Calculated properties

According to HISS+SOC, Cu<sub>2</sub>HgGeSeS<sub>2</sub>Te (space group #8) (on the lattice of Cu2HgSiSeS2Te) has a computed lowest direct bandgap of 1.066 eV.
At the SCAN+rVV10 level, SrInSn<sub>4</sub> (space group #71) shows an atomic volume of 28.5 Å3/atom.
At the revTPSS level, Y<sub>2</sub>Pt<sub>3</sub>PdAl<sub>2</sub> (space group #156) shows a computed band gap of 0.00 eV.
At the DFT (r2SCAN) level, Ba<sub>2</sub>Mg<sub>2</sub>As<sub>2</sub>O (space group #139) shows a mass density of 4.909 g/cm3, an average nearest-neighbor distance of 2.563 Å, a length of lattice vector a of 4.425 Å, a lattice parameter c of 16.90 Å and an average distance from the Mg site to its 2 nearest neighbors of 2.213 Å.
According to WC, Ru<sub>2</sub>NiCuAl<sub>2</sub> (space group #99) has an atomic volume of 12.6 Å3/atom.
At the DFT (PBEsol) level, MnCo2Pt4Ni (space group P2/m) shows an atomic volume of 13.1 Å3/atom.
At the DFT (PBEsol) level, InCuSc<sub>2</sub>O<sub>4</sub> (space group #187) shows a softest optical mode frequency at q = 0 (negative if unstable) of 44.09 cm^-1.
At the HSE12s level, Fe<sub>13</sub>Ge<sub>3</sub> (space group #221) shows a computed band gap of 0.00 eV.
At the MACE-MPA-0 (machine-learned potential) level, Au4In3Sn3Sb2 (space group R3m) shows an atomic volume of 26.1 Å3/atom.
Measurements on CrN (Fm-3m) find a volume of 8.92 Å³/atom (diffraction). According to DFT (PBEsol), CrN (space group I4/mmm) has an atomic volume of 8.4 Å3/atom.
Experiment gives MoC (phase not stated) a Debye temperature of 620 K. According to hybrid DFT (HSE06), MoC (space group #194) has a θ<sub>D</sub> from the mean sound velocity of 772.7 K.
According to PBEsol+D3(BJ), Cd2SeTe (space group P-4m2) (+3% uniaxial strain along [100]) has a harmonic mean of the directional hole effective masses of 0.179 m_0, a total energy per atom referenced to zero strain of 3.349 meV atom⁻¹ and a uniaxial stress (+ tensile, − compressive) of 1.199 GPa.